Computed values

| Compound | Symmetry | Case | Theory | Remark | Result | experiment |
|---|---|---|---|---|---|---|
| CsRbY2Se4 | P-6m2 | neutral Se vacancy (site 2 of 2), 32-atom cell | DFT-PBEsol | doubtful: the moment doesn't fit the electron count, so bands are partly filled on this k-mesh | net spin moment of the cell 0.667 μB; largest spin moment on one atom 0.043 μB | - |
| Ca2PdAu3In2 | P3m1 | neutral Au vacancy defect (next to 1 Au, 4 Ca, 3 In and 3 Pd), 32-atom supercell, referenced to the pure elements | DFT-PBEsol | - | defect formation energy 1.25 eV | - |
| Hf8C2N3(110) surface | C2/m | 11.0 Å thin film | DFT (LDA) | - | density of states within about 0.2 eV of the Fermi level 0.628 states/eV per atom | - |
| anatase TiO2 | I41/amd | - | DFT (LDA) | - | energy of formation -3.40 eV/atom | formation enthalpy -939.7 kJ/mol (anatase, 298 K) |
| Mg2TiGa | P4/mmm | - | DFT (LDA) | - | density of states within about 0.4 eV of the Fermi level 0.547 states/eV per atom | - |
| Ta3NbRu12 | Im-3m | - | PET-MAD-S 1.6 (machine-learned potential) | - | transverse speed of sound in a polycrystal 2.538 km/s; elastic Debye temperature 347.6 K | - |
| Cu2O | Pn-3m | (311) surface, 7.6 Å film | HISS | - | computed smallest direct gap 1.232 eV | bulk Cu2O (Pn-3m): band gap 2.1 eV (298 K) |
| Ca2LaN2 | R-3m | - | DFT-HSE06 | doubtful: it includes the strain energy of another functional's geometry | energy of formation -0.97 eV/atom | - |
| Ba2InO4(001) surface | I4/mmm | 13.2 Å thin film | DFT-PBEsol | - | work function 4.14 eV | - |
| RbTlI2 | R-3m | - | DFT-PBEsol | doubtful: it relaxed to a cell whose proportions differ from the given one's by over 8% | mean electron mass 0.40 m_e | - |
| Ba2IrMnO6 | Fm-3m | neutral Ir vacancy, 40-atom cell, from the pure elements | DFT-HSE06 | doubtful: it includes the strain energy of another functional's geometry | defect formation energy 3.79 eV | - |
| GaAlSeS | P-3m1 | - | DFT-r2SCAN | - | mean electron mass 0.54 m_e | - |
| W2RuIr4Cu(11-20) surface | P3m1 | 6.8 Å thin film | DFT-HSE06 | doubtful: it includes the strain energy of another functional's geometry | surface energy 3.27 J/m2 | - |
| HfTi4NbN6 | P4/mmm | Zr substitutional on Ti (site 2 of 2), 1 in every 16 substituted | DFT-PBEsol | - | lattice constant a 3.054 Å; lattice constant c 12.92 Å; mean distance from the doped site to its 6 nearest neighbours 2.216 Å; change in volume per atom 1.035 % | - |
| BaCuSe2(001) surface | P4/nmm | 9.4 Å thin film | r2SCAN+SOC | - | surface energy 0.29 J/m2 | - |
| LaAg3Al | I4mm | Ge substitutional on Al, 1 in every 5 substituted | r2SCAN+SOC | - | density of states within about 0.4 eV of the Fermi level 0.601 states/eV per atom | - |
| CsNaZnS2 | C2/c | - | DFT-PBEsol | - | energy of formation -1.06 eV/atom | - |
| ScHf3Ir12 | P4/mmm | neutral Hf vacancy (site 2 of 2), 32-atom cell | v2-sregTM | - | density of states within about 0.4 eV of the Fermi level 0.832 states/eV per atom | - |
| WCoNi2 | I-4m2 | neutral Ni vacancy defect (site 1 of 2), 32-atom supercell, referenced to the pure elements | DFT-HSE06 | doubtful: it includes the strain energy of another functional's geometry | defect formation energy 1.65 eV | - |
| Sr2CuO3 | Immm | Si substitutional on Cu, 1 in every 5 substituted | optPBE-vdW | doubtful: it includes the strain energy of another functional's geometry | substitution energy -2.64 eV | - |
| Ta3Sn | P4/mmm | neutral Ta-on-Sn antisite, 32-atom cell | DFT-r2SCAN | - | density of states within about 0.4 eV of the Fermi level 0.636 states/eV per atom | - |
| Pb8S3Se3Te2 | Pm | neutral F interstitial defect, 32-atom supercell, referenced to the pure elements | DFT (LDA) | doubtful: it includes the strain energy of another functional's geometry | defect formation energy -2.39 eV | - |
| Ga4PAs2Sb | P-4m2 | neutral Ga vacancy defect (next to 2 As and 2 Sb), 32-atom supercell, referenced to the pure elements | DFT-r2SCAN | doubtful | defect formation energy 2.43 eV | - |
| W6CoRh5 | P1 | - | r2SCAN+rVV10 | - | density of states within about 0.4 eV of the Fermi level 0.745 states/eV per atom | - |
| Zr10Si7 | P-31m | - | HSE12s | - | density of states within about 0.4 eV of the Fermi level 0.474 states/eV per atom | - |
| MgZn7S7Te | P1 | neutral Zn vacancy defect (site 3 of 7), 32-atom supercell, referenced to the pure elements | DFT (LDA) | doubtful: it includes the strain energy of another functional's geometry | defect formation energy 2.41 eV | - |
| MgLa2YO | P4/mmm | neutral Mg vacancy defect, 40-atom supercell, referenced to the pure elements | DFT-r2SCAN | - | defect formation energy 2.03 eV | - |
| SrMn2F6(10-11) surface | P-31m | 14.0 Å thin film | DFT-HSE06 | - | electron affinity 2.00 eV | - |
| Zr2PdS4 | I41/amd | neutral S interstitial, 28-atom cell, from the pure elements | DFT-r2SCAN | - | defect formation energy 0.89 eV | - |
| GaSe | P-6m2 | Be substitutional on Se (site 1 of 2), 1 in every 16 substituted | HSE06+D3(BJ) | - | computed widest gap near the Fermi level 0.602 eV; computed gap between filled and empty levels 0.000 eV | undoped GaSe (P-6m2): band gap 2.03 eV (300 K, quoted from Bube 1960) |
| MnAgIn2Se2S2 | Fmm2 | - | AM05 | - | density of states within about 0.4 eV of the Fermi level 0.304 states/eV per atom; spin polarisation near the Fermi level -52.44 %; largest spin moment on one atom 3.872 μB | - |
| BeZn8Te9 | Cm | middle pair | r2SCAN+SOC | doubtful: it includes the strain energy of another functional's geometry | interaction energy of the pair (negative for attraction) -0.045 eV | - |